Zr2PbSiO8 (space group I-4m2), +2.4% uniaxial strain along [001] by PBEsol -> unit-cell edge length a 6.716 Å, unit-cell edge length c 6.651 Å, density 6.042 g cm⁻³, mean nearest-neighbour (NN) spacing 1.889 Å, shortest center-to-vertex distance in the Si coordination polyhedron 1.665 Å, distance from Si to its farthest first-shell neighbor 1.665 Å
Ba3ZrTi2O9 (space group P4mm) by PBEsol -> unit-cell edge length a 4.053 Å, unit-cell edge length c 12.13 Å, density 6.188 g cm⁻³, mean nearest-neighbour (NN) spacing 2.145 Å, shortest center-to-vertex distance in the O coordination polyhedron 1.871 Å, distance from O to its farthest first-shell neighbor 2.068 Å
zirconium tribromide (space group P63/mcm), +0.8% biaxial strain parallel to (11-20) by r²SCAN+D3(BJ) -> unit-cell edge length a 6.803 Å, unit-cell edge length c 6.253 Å, density 4.410 g cm⁻³, mean nearest-neighbour (NN) spacing 2.698 Å, shortest center-to-vertex distance in the Zr coordination polyhedron 2.697 Å, distance from Zr to its farthest first-shell neighbor 2.699 Å [observed: unstrained ZrBr3 (P63/mcm): a = 6.747, c = 6.314 Å (powder, Guinier X-ray diffraction); unstrained ZrBr3 (hexagonal, P63/mcm): density = 4.52 g/cm³]
Ba2SrTi3O9 (space group Cmmm), -1% biaxial strain parallel to (001) by PBEsol -> unit-cell edge length a 5.529 Å, lattice parameter b 16.57 Å, unit-cell edge length c 3.973 Å, density 5.928 g cm⁻³, mean nearest-neighbour (NN) spacing 2.116 Å, shortest center-to-vertex distance in the Ba coordination polyhedron 2.763 Å
Gd3Cu8Al (space group P63/mmc) by PBE+U -> unit-cell edge length a 5.278 Å, unit-cell edge length c 16.78 Å
TmNi2Ga2Al (space group P6/mmm) by PBE -> unit-cell edge length a 8.939 Å, unit-cell edge length c 4.054 Å
cadmium germanium nitride (space group R3m), +2% biaxial strain parallel to (0001) by PBE -> unit-cell edge length a 3.416 Å, unit-cell edge length c 17.22 Å, density 6.100 g cm⁻³, mean nearest-neighbour (NN) spacing 1.960 Å, shortest center-to-vertex distance in the N coordination polyhedron 1.778 Å, distance from N to its farthest first-shell neighbor 2.312 Å
ordered GaP0.4As0.2Sb0.4 (space group Cm), -1.5% strain applied along the [001] axis by PBEsol -> unit-cell edge length a 13.45 Å, lattice parameter b 4.082 Å, unit-cell edge length c 9.792 Å, density 5.156 g cm⁻³, mean nearest-neighbour (NN) spacing 2.422 Å, shortest center-to-vertex distance in the Ga coordination polyhedron 2.350 Å
CdZn5S3Se3 (space group Cm) by LDA -> unit-cell edge length a 19.34 Å, lattice parameter b 3.881 Å, unit-cell edge length c 6.756 Å, density 5.094 g cm⁻³, mean nearest-neighbour (NN) spacing 2.356 Å, cell angle beta (conventional cell) 96.75 °
HfNbSe4 (space group P2/m), at a pressure of 4 GPa by r²SCAN+D3(BJ) -> unit-cell edge length a 5.907 Å, lattice parameter b 3.539 Å, unit-cell edge length c 6.156 Å, density 7.578 g cm⁻³, mean nearest-neighbour (NN) spacing 2.595 Å, shortest center-to-vertex distance in the Se coordination polyhedron 2.588 Å
Ca2SbTaO6 (space group I4/m), at a pressure of 2 GPa by PBE -> unit-cell edge length a 5.744 Å, unit-cell edge length c 8.339 Å, density 5.780 g cm⁻³, mean nearest-neighbour (NN) spacing 2.110 Å, shortest center-to-vertex distance in the Ta coordination polyhedron 1.976 Å, distance from Ta to its farthest first-shell neighbor 2.001 Å
orthorhombic lanthanum tantalate, -1.5% biaxial strain parallel to (001) by PBE -> unit-cell edge length a 3.912 Å, lattice parameter b 14.77 Å, unit-cell edge length c 5.749 Å, density 7.675 g cm⁻³, mean nearest-neighbour (NN) spacing 2.030 Å, shortest center-to-vertex distance in the O coordination polyhedron 1.910 Å [observed: LaTaO4 (Cmc21): a = 3.948, b = 14.688, c = 5.679 Å (diffraction, on the paper's own axes)]
VW2Ge3Si3 (space group Cm), -3% biaxial strain parallel to (001) by PBEsol -> unit-cell edge length a 12.17 Å, lattice parameter b 3.137 Å, unit-cell edge length c 7.940 Å, density 10.05 g cm⁻³, mean nearest-neighbour (NN) spacing 2.528 Å, shortest center-to-vertex distance in the Ge coordination polyhedron 2.553 Å
smithsonite (ZnCO3) (space group R-3c), -3.6% uniaxial strain along [0001] by PBEsol -> unit-cell edge length a 4.703 Å, unit-cell edge length c 14.35 Å, density 4.546 g cm⁻³, mean nearest-neighbour (NN) spacing 1.453 Å, shortest center-to-vertex distance in the C coordination polyhedron 1.293 Å, distance from C to its farthest first-shell neighbor 1.293 Å [observed: unstrained ZnCO3 (smithsonite, R-3c): a = 4.653 Å, density = 4.4 g/cm³]
W3SnS6Se2 (space group Pm), +2% biaxial strain in the (001) plane by PBE+D3(BJ) -> unit-cell edge length a 5.984 Å, lattice parameter b 3.333 Å, unit-cell edge length c 12.04 Å, density 7.060 g cm⁻³, mean nearest-neighbour (NN) spacing 2.460 Å, shortest center-to-vertex distance in the S coordination polyhedron 2.387 Å
NbZrGe2O8 (space group P-4m2) by PBEsol -> unit-cell edge length a 3.460 Å, unit-cell edge length c 10.54 Å, density 6.018 g cm⁻³, mean nearest-neighbour (NN) spacing 1.947 Å, shortest center-to-vertex distance in the O coordination polyhedron 1.902 Å, distance from O to its farthest first-shell neighbor 1.998 Å
B5NP4 (space group Cm) by PBEsol -> unit-cell edge length a 10.20 Å, lattice parameter b 3.086 Å, unit-cell edge length c 7.544 Å, density 3.086 g cm⁻³, mean nearest-neighbour (NN) spacing 1.809 Å, cell angle beta (conventional cell) 119.5 °
GeSi2 (space group C2/c), -2.4% biaxial strain parallel to (001) by PBE -> unit-cell edge length a 11.47 Å, lattice parameter b 6.625 Å, unit-cell edge length c 7.565 Å, density 3.451 g cm⁻³, mean nearest-neighbour (NN) spacing 2.343 Å, shortest center-to-vertex distance in the Si coordination polyhedron 2.320 Å
ordered InP0.5As0.5 (space group P3m1) by LDA -> unit-cell edge length a 4.190 Å, unit-cell edge length c 20.54 Å, density 5.352 g cm⁻³, mean nearest-neighbour (NN) spacing 2.550 Å
Ge3Cl8 (space group P21/c), +1.6% strain applied along the [010] axis by rev-vdW-DF2 -> unit-cell edge length a 6.892 Å, lattice parameter b 6.381 Å, unit-cell edge length c 13.16 Å, density 3.083 g cm⁻³, mean nearest-neighbour (NN) spacing 2.373 Å, shortest center-to-vertex distance in the Ge coordination polyhedron 2.284 Å
Ti3Nb2C2N3 (space group R3m) by PBE -> unit-cell edge length a 3.070 Å, unit-cell edge length c 37.88 Å, density 6.371 g cm⁻³, mean nearest-neighbour (NN) spacing 2.166 Å, shortest center-to-vertex distance in the C coordination polyhedron 2.145 Å, distance from C to its farthest first-shell neighbor 2.188 Å
ordered In0.5Ga0.5P0.5Sb0.5 (space group Pmm2), -2.4% biaxial strain parallel to (100) by PBEsol -> unit-cell edge length a 4.262 Å, lattice parameter b 4.151 Å, unit-cell edge length c 5.886 Å, density 5.378 g cm⁻³, mean nearest-neighbour (NN) spacing 2.497 Å, shortest center-to-vertex distance in the Sb coordination polyhedron 2.579 Å
PtNi3GeSi3 (space group Pm), +1.5% biaxial strain parallel to (001) by PBEsol -> unit-cell edge length a 5.313 Å, lattice parameter b 3.504 Å, unit-cell edge length c 5.638 Å, density 8.356 g cm⁻³, mean nearest-neighbour (NN) spacing 2.311 Å, shortest center-to-vertex distance in the Pt coordination polyhedron 2.375 Å
Ga2AlP3 (space group C222) by PBE -> unit-cell edge length a 5.506 Å, lattice parameter b 16.52 Å, unit-cell edge length c 5.504 Å, density 3.442 g cm⁻³, mean nearest-neighbour (NN) spacing 2.381 Å, shortest center-to-vertex distance in the Al coordination polyhedron 2.379 Å